rhombohedral Na₇BiO₆ in R3, No. 146
functional: r2SCANh
electronic permittivity: 3.04
lowest optical vibration at Γ: 83 cm⁻¹
highest vibration at Γ, with the longitudinal shift: 574 cm⁻¹

triclinic Gd₇Ti₈O₂₆ in P1, No. 1
functional: HSE06, on the structure from r2SCAN+U
electronic permittivity: 4.57

monoclinic Na₂MnSnS₄ in C2, No. 5
functional: HSE06, on the structure from r2SCAN+rVV10
electronic permittivity: 4.66

tetragonal Zn₂SnS₄ in I4̄, No. 82
functional: r2SCANh
electronic permittivity: 5.38
lowest optical vibration at Γ: 96 cm⁻¹
highest vibration at Γ, with the longitudinal shift: 383 cm⁻¹

monoclinic Mg₂Si₂Sb₃P in C2, No. 5
functional: r2SCANh
electronic permittivity: 9.78
lowest optical vibration at Γ: 65 cm⁻¹
highest vibration at Γ, with the longitudinal shift: 453 cm⁻¹

α-bismuth triborate
functional: HSE
electronic permittivity: 3.08
lowest optical vibration at Γ: 123 cm⁻¹
highest vibration at Γ, with the longitudinal shift: 1553 cm⁻¹
measured: electronic permittivity 2.9 (monoclinic, single crystal, along b, 300 K, polarized IR reflectivity)

orthorhombic Al₅As₃S₃ in Pmm2, No. 25
functional: HSEsol
electronic permittivity: 6.03
lowest optical vibration at Γ: 62 cm⁻¹
highest vibration at Γ, with the longitudinal shift: 557 cm⁻¹

trigonal CsCu₃O₂ in P3̄m1, No. 164
functional: r²SCAN
electronic permittivity: 4.50
lowest optical vibration at Γ: 44 cm⁻¹
highest vibration at Γ, with the longitudinal shift: 638 cm⁻¹
lowest polar vibration: 44 cm⁻¹
static birefringence: 0.89

orthorhombic SrNd₃Ni₂O₈ in Amm2, No. 38
functional: PBEsol+U, on the structure from r2SCAN+U
electronic permittivity: 9.61